Compound	Symmetry	Case	Functional	Remark	Result	experimental value
WReO6	P4/mmm	+1.2% shear strain between [001] and [100]	PBE	-	density of states within about 0.2 eV of the Fermi level 0.172 states/eV per atom; energy relative to the unstrained cell 0.412 meV/atom; shear stress 0.793 GPa	-
EuMnCoAs2	I-4m2	+1.2% uniaxial strain along [110]	PBEsol	doubtful	density of states within about 0.2 eV of the Fermi level 0.862 states/eV per atom; spin polarisation near the Fermi level 37.88 %	-
LiBaGaF$_6$	P$\bar{3}$1c	-	SevenNet-0+D3(BJ) (machine-learned potential)	-	shear modulus (Hill average) 20.62 GPa; Young's modulus (Hill average) 54.31 GPa; elastic constant C11 75.09 GPa; elastic constant C12 33.21 GPa; elastic constant C13 37.28 GPa; elastic constant C33 79.42 GPa	-
Ag3Cu3Al2	R-3m	-	PET-OMat-S (machine-learned potential)	-	volume 14.9 Å³/atom	-
Li$_7$HfO$_6$	R3	-	PBEsol	-	density 4.020 g/cm³; mean distance to the nearest neighbour 1.921 Å; lattice constant a 5.582 Å; lattice constant c 14.84 Å; mean distance from the Hf site to its 6 nearest neighbours 2.083 Å	-
CdZnSSe	P3m1	-	r²SCAN+rVV10	-	calculated band gap 1.10 eV	Cd0.5Zn0.5S0.5Se0.5 (wurtzite, P63mc): band gap = 2.45 eV (film, 300 K, optical transmission)
TaVO5	P2/m	at 10 GPa	PBEsol	-	lattice constant a 3.679 Å; lattice constant b 3.554 Å; lattice constant c 12.32 Å; density 6.459 g/cm³; mean distance to the nearest neighbour 1.818 Å; shortest distance from V to its first shell of neighbours 1.727 Å	-
GaAlN$_2$	P3m1	-	GLLB-SC	-	mean electron effective mass 0.25 m_e	-